Calculated properties

## m-HfO₂ (001), 13.2 Å thick layer
r2SCAN+SOC results
valence band maximum below the vacuum level: 7.38 eV

## trigonal ScGe₂SbS₅ (space group P3m1), two-dimensional (2D) nanosheet, 2 ML
rev-vdW-DF2 results
remark: doubtful
valence band maximum below the vacuum level: 6.69 eV

## rhombohedral Li₂NbBiO₆ (112̄0) (space group R3̄), 5.2 Å thick layer
BLYP results
valence band maximum below the vacuum level: 6.47 eV

## stishovite (SiO2) (space group P42/mnm), (110) surface, 8.9 Å film
r2SCAN results
valence band maximum below the vacuum level: 8.09 eV
measured: SiO2 (amorphous): ionisation energy 9.4 eV

## rhombohedral CdCl₂ (space group R3̄m), two-dimensional (2D) nanosheet, 3 ML
PBE+D3(BJ) results
valence band maximum below the vacuum level: 7.97 eV

## monoclinic Hg₂ZnSSe₂ (010) (space group Cm), 6.3 Å thick layer
PBEsol results
valence band maximum below the vacuum level: 5.62 eV

## monoclinic ordered Mg₀.₈Zn₀.₂O (110) (space group C2/m), 5.6 Å thick layer
PBE results
valence band maximum below the vacuum level: 4.68 eV

## tetragonal ordered KCl₀.₅Br₀.₅ (110) (space group P4/mmm), 6.6 Å thick layer
HSE06@PBE results
valence band maximum below the vacuum level: 7.05 eV

## rutile TiO₂ (110), 9.6 Å thick layer
r2SCAN+rVV10 results
valence band maximum below the vacuum level: 7.72 eV
measured: ionisation energy 8 eV ((110) face)

## chalcopyrite ZnGeP₂ (110), 3.9 Å thick layer
HSE06@PBE results
valence band maximum below the vacuum level: 6.21 eV

## hexagonal-diamond Ge (0001), 13.2 Å slab, dangling bonds saturated with H
rSCAN results
valence band maximum below the vacuum level: 4.38 eV

## LiAg3Cl4 (space group C2/m), (100) surface, 6.4 Å film
HSE06@PBE results
valence band maximum below the vacuum level: 6.96 eV

## monoclinic Ga₂AlNP₂ (010) (space group Cm), 7.3 Å thick layer
PBE0@PBE results
valence band maximum below the vacuum level: 6.41 eV

## Pb2SSe (space group R-3m), (11-20) surface, 4.3 Å film
revPBE results
valence band maximum below the vacuum level: 4.49 eV

## Y2ScInN4 (space group R-3m), (11-20) surface, 8.5 Å film
PBE results
valence band maximum below the vacuum level: 3.40 eV

## SnSi2 (space group Imm2), (010) surface, 6.2 Å film, hydrogen-capped
HSE06@PBE results
valence band maximum below the vacuum level: 5.16 eV

## tetragonal CaCdF₄ (101) (space group P4/mmm), 12.7 Å thick layer
PBE0@PBE results
valence band maximum below the vacuum level: 10.13 eV

## orthorhombic ZrGeTe₄ (110) (space group Cmc2₁), 7.7 Å thick layer
PBEsol results
valence band maximum below the vacuum level: 4.80 eV

## tetragonal ScTaO₄ (100) (space group I4̄m2), 3.9 Å thick layer
PBEsol results
valence band maximum below the vacuum level: 7.36 eV

## GaAl2Sb3 (space group Imm2), (010) surface, 19.8 Å film
TPSS results
valence band maximum below the vacuum level: 4.73 eV

## rhombohedral ordered SnS₀.₄Se₀.₆ (112̄0) (space group R3̄m), 8.4 Å thick layer
PBE results
valence band maximum below the vacuum level: 4.63 eV

## orthorhombic TaNbO₅ (100) (space group Pmn2₁), 9.6 Å thick layer
r2SCAN results
valence band maximum below the vacuum level: 6.52 eV

## SnSe2 (space group I-42d), (110) surface, 8.2 Å film
r2SCAN+rVV10 results
valence band maximum below the vacuum level: 6.20 eV

## trigonal ordered ZnS₀.₅Se₀.₅ (112̄0) (space group P3m1), 9.9 Å thick layer
LDA results
valence band maximum below the vacuum level: 5.88 eV